Calculated properties

Calculations on Mg2CdZn5O8 [Cm] (+1% biaxial strain in the (001) plane) with MACE-MPA-0 (machine-learned potential) yield an atomic volume of 13.0 Å3/atom. Calculations on CdZn₂S₃ [P3m1] with Stillinger-Weber (force field) yield an atomic volume of 21.4 Å3/atom. Calculations on 10H-SiC [P3m1] (+2% strain applied along the [0001] axis) with Vashishta (force field) yield an atomic volume of 10.4 Å3/atom. In experiments on unstrained SiC (P3m1), the volume is 10.34 Å³/atom (diffraction). Calculations on ordered Si₀.₅Ge₀.₂₅Sn₀.₂₅ [Pm] (biaxially strained by +1.5% in the (010) plane) with PET-MAD-S 1.6 (machine-learned potential) yield an atomic volume of 24.7 Å3/atom. With PBEsol, we obtain for CdCrSe₂ [R3m] (+2% strain applied along the [112̄0] axis) an atomic volume of 25.7 Å3/atom. Calculations on akimotoite (MgSiO₃) with rigid-ion Morse (force field) yield an atomic volume of 9.3 Å3/atom. When it is measured, the volume is 8.75 Å³/atom (diffraction). With PBE, we obtain for Sc₂HfCoB₄ [C2/m] an atomic volume of 12.7 Å3/atom. With PET-MAD-S 1.6 (machine-learned potential), we obtain for In₄NPAs₂ [R3m] an atomic volume of 24.2 Å3/atom. With PBE+D3(BJ), we obtain for TiWMo₂Se₆Te₂ [Cm] (biaxially strained by -0.5% in the (100) plane) an atomic volume of 20.9 Å3/atom. Calculations on AuSbAsCl [P3m1] with PBE+D3(BJ) yield an atomic volume of 22.8 Å3/atom. With PET-OMAD-S (machine-learned potential), we obtain for ordered Si₀.₁₂₅Ge₀.₈₇₅ [P4̄3m] (biaxially strained by -0.8% in the (111) plane) an atomic volume of 22.1 Å3/atom. With PET-OMAD-S (machine-learned potential), we obtain for PdNi3Sn4 [Pm] (+1% biaxial strain in the (100) plane) an atomic volume of 17.0 Å3/atom. With rVV10, we obtain for GeSb2Te4 [R3m] an atomic volume of 32.8 Å3/atom. With PBE, we obtain for rock-salt PbSe [Fm3̄m] an atomic volume of 30.1 Å3/atom. Experiment gives it a volume of 28.71 Å³/atom (diffraction). Calculations on Na₃MnCPO₇ [P2₁/m] with PBEsol yield an atomic volume of 12.0 Å3/atom. Measurements on it find a volume of 12.01 Å³/atom (300 K, diffraction). Calculations on Sr₂N [R3̄m] with LDA yield an atomic volume of 27.5 Å3/atom.